Calculated properties

Calculations on a Zr-for-Al substitution (site 2 of 2) in D022 VAl$_3$ (space group I4/mmm, no. 139) (6.67% Zr-doped) with DFT-PBEsol yield a density of states within about 0.4 eV of the Fermi level of 0.476 states/eV per atom.
Calculations on a neutral Ru vacancy (12-fold site) in Hf$_4$Ru$_7$Ge$_6$ (space group Im$\bar{3}$m, no. 229) (supercell size: 34 atoms) with SG4 yield a density of states within about 0.4 eV of the Fermi level of 0.589 states/eV per atom.
Calculations on Ru substituting for Nb (site 2 of 2) in NbIr (space group Pmma) (1 in 12) with DFT-r2SCAN yield a density of states within about 0.4 eV of the Fermi level of 0.744 states/eV per atom.
Calculations on a neutral Cu vacancy in Sc$_2$IrCu (space group P4/mmm, no. 123) (supercell size: 32 atoms) with DFT-PBEsol yield a density of states within about 0.4 eV of the Fermi level of 0.621 states/eV per atom.
Calculations on a neutral Mg antisite on the Ti site (site 3 of 3) in MgTi$_5$Ni$_6$ (space group C2/m, no. 12) (supercell size: 24 atoms) with DFT-r2SCAN yield a density of states within about 0.4 eV of the Fermi level of 0.788 states/eV per atom.
With HSE12s, we obtain for TiNbCo$_4$Al$_2$ (space group P$\bar{4}$m2, no. 115) a density of states within about 0.4 eV of the Fermi level of 0.607 states/eV per atom.
With r2SCAN+rVV10, we obtain for Co20Al3B6 (space group Fm-3m) a density of states within about 0.4 eV of the Fermi level of 0.870 states/eV per atom, a spin polarisation near the Fermi level of -52.36 % and a largest spin moment on one atom of 1.539 μB. Measurements on it find an ordered moment of 0.6 μB (for Co, thermomagnetic measurement).
Calculations on MgYSc$_4$Se$_8$ (space group R3m, no. 160) with mBEEF yield a density of states within about 0.4 eV of the Fermi level of 0.573 states/eV per atom.
With DFT-PBEsol, we obtain for a neutral Sr antisite on the Ca site (site 2 of 2) in SrCa$_2$YSe$_4$ (space group P2/m, no. 10) (supercell size: 32 atoms) a density of states within about 0.4 eV of the Fermi level of 0.262 states/eV per atom.
With DFT-r2SCAN, we obtain for Ga incorporated on the Si sublattice (Ga_Si) in Mn₂Si₂Y (space group I4/mmm, tetragonal) (25% Ga) a density of states within about 0.4 eV of the Fermi level of 0.530 states/eV per atom, a spin polarisation near the Fermi level of -29.82 %, a net spin moment of the cell of 8.915 μB and a largest spin moment on one atom of 2.423 μB.
With r2SCAN+SOC, we obtain for Ga substituting for Al (next to 4 Pt) in Pt2CuAl3 (space group P-4m2) (1 in 12) a density of states within about 0.4 eV of the Fermi level of 0.368 states/eV per atom.
Calculations on Ag$_5$Zn$_2$Ga$_4$ (space group P$\bar{1}$, no. 2) with DFT-r2SCAN yield a density of states within about 0.4 eV of the Fermi level of 0.260 states/eV per atom.
With vdW-DF3-opt1, we obtain for HfZr$_5$TiN$_7$ (space group Cm, no. 8) a density of states within about 0.4 eV of the Fermi level of 0.349 states/eV per atom.
With DFT-PBEsol, we obtain for TiAu$_8$ (space group I4/mmm, no. 139) a density of states within about 0.4 eV of the Fermi level of 0.688 states/eV per atom.
Calculations on Y$_3$PbC (space group Pm$\bar{3}$m, no. 221) with DFT-PBEsol yield a density of states within about 0.4 eV of the Fermi level of 0.433 states/eV per atom.
With DFT-PBEsol, we obtain for a neutral native Sr interstitial in Sr$_2$Al$_7$Si (space group P$\bar{4}$m2, no. 115) (supercell size: 40 atoms) a density of states within about 0.4 eV of the Fermi level of 0.364 states/eV per atom.
With DFT-r2SCAN, we obtain for Zr$_3$SnTe$_8$ (space group P6$_3$mc, no. 186) a density of states within about 0.4 eV of the Fermi level of 0.335 states/eV per atom.
With EV93, we obtain for a neutral Au vacancy (next to 8 Au, 1 Hf and 3 In) in HfAu$_6$In (space group C2/m, no. 12) (supercell size: 32 atoms) a density of states within about 0.4 eV of the Fermi level of 0.274 states/eV per atom.
With DFT-HSE06, we obtain for a Bi-for-Y substitution (next to 5 P and 1 Se) in Y$_4$P$_3$Se (space group I4/mmm, no. 139) (substituted fraction x = 1/16) a density of states within about 0.4 eV of the Fermi level of 0.188 states/eV per atom.
With DFT-HSE06, we obtain for a neutral O interstitial in Zr3ZnIn2 (space group P4/mmm) (24-atom cell) a density of states within about 0.4 eV of the Fermi level of 0.493 states/eV per atom.
Calculations on MnAg8Cu2 (space group C2/m) with HISS yield a density of states within about 0.4 eV of the Fermi level of 0.228 states/eV per atom, a spin polarisation near the Fermi level of -5.71 % and a largest spin moment on one atom of 4.636 μB.
With DFT-PBEsol, we obtain for a neutral Ta vacancy in TaNi$_6$Zn (space group P4/mmm, no. 123) (supercell size: 32 atoms) a density of states within about 0.4 eV of the Fermi level of 1.049 states/eV per atom, a spin polarisation near the Fermi level of -30.33 %, a net spin moment of the cell of 5.5 μB and a largest spin moment on one atom of 0.360 μB.
Calculations on PtTe$_2$ (space group P$\bar{3}$m1, no. 164) with r2SCAN+SOC yield a density of states within about 0.4 eV of the Fermi level of 0.364 states/eV per atom.
Calculations on a Sr-for-La substitution (site 1 of 2) in La$_3$TiPd$_{12}$ (space group P4/mmm, no. 123) (substituted fraction x = 1/6) with DFT-r2SCAN yield a density of states within about 0.4 eV of the Fermi level of 0.305 states/eV per atom.